Simulation summary

zinc telluride in No. 186, pressure: 2 GPa | DFT (PBEsol) (remark: without LO-TO splitting) | top zone-centre optical mode 211 cm^-1; vs experimental value: ZnTe (F-43m) at ambient pressure: highest zone-centre phonon = 176.8 cm⁻¹ (inelastic neutron scattering at room temperature)
Co4GaY in No. 216, -1% [001] uniaxial strain | r2SCAN meta-GGA | net magnetic moment μ 1.1 Bohr magnetons per atom; vs experimental value: unstrained Co4GaY (alloy, P6/mmm): saturation moment per atom = 0.7167 μB (4 K, magnetisation to 9 T)